Simulation summary

compound, space group, system, theory, remark, result, experimental value
B2 YIr, "Pm-3m, cubic", -, r²SCAN, -, lattice constant a 3.417 Å, a = 3.4 Å (diffraction)
molybdenum sesquisulfide (Mo2S3), "P21/m, monoclinic", -, r²SCAN, -, calculated band gap 0.00 eV, -
Cu3PS4, Pmn21, -, B3LYP, -, energy of formation -0.39 eV/atom, -
coulsonite (FeV2O4), -, -, r2SCAN+D4, -, bulk modulus 206 GPa, -
Cs2Ba3(P2O7)2, "P212121, orthorhombic", r2SCAN-optimized structure, G₀W₀@r2SCAN, -, calculated least direct gap 8.02 eV, -
CuAl2-type dimanganese boride, -, -, r2SCAN0, -, lattice constant a 5.459 Å; lattice constant c 4.801 Å, "a = 5.15, c = 4.21 Å (CuAl2 type (C16))"
Pb3(B3O7)(NO3), "Pnma, orthorhombic", -, r²SCAN, -, cohesive energy 5.28 eV per atom, -
Nb2AlC MAX phase, P63/mmc, -, HSE06, -, lattice constant a 3.107 Å; lattice constant c 13.821 Å, "a = 3.106 Å (powder, X-ray diffraction)"
matlockite-type lead fluorobromide, -, -, SCAN, -, energy of formation -1.77 eV/atom, -
cubic sodium tungstate, -, -, B3LYP, -, calculated least direct gap 6.98 eV, -
zinc-blende indium phosphide, "F-43m, cubic", -, LDA, -, isotropic shear modulus 33.9 GPa; isotropic Young's modulus 87.8 GPa; isotropic Poisson's ratio 0.295; elastic constant C11 100 GPa; elastic constant C12 56.6 GPa; elastic constant C13 56.6 GPa, "shear modulus 33 GPa, Young's modulus 86 GPa, Poisson's ratio 0.292 (isotropic average of measured elastic constants), C11 102.8 GPa (sphalerite), C12 57.6 GPa (cubic ZnS structure)"
pyrope (Mg3Al2Si3O12), -, r2SCAN-optimized structure, HSE06, -, calculated band gap 7.05 eV, "band gap 8.7 eV (pyrope, 300 K, normal-incidence specular reflectance)"
Bi3(TeO6)(BO3), "P63, hexagonal", -, optB86b-vdW, -, calculated least direct gap 2.87 eV, -
cristobalite-like boron phosphate, -, -, PBE0, "of the electrons alone, at long wavelengths", refractive index 1.57; birefringence 0.00442, "refractive index 1.597 (high-cristobalite type, at 589 nm, mean index), size of the birefringence 0.0052 (at 1014 nm)"
lanthanum copper oxysulfide (LaCuOS), "P4/nmm, tetragonal", -, vdW-DF3-opt2, -, volume 16.6 Å³/atom, volume 17.00 Å³/atom (diffraction)
Ba4Ru3O10, Cmce, -, r2SCAN+D4, -, elastic constant C33 166 GPa; elastic constant C44 52.2 GPa; elastic constant C66 45.2 GPa, -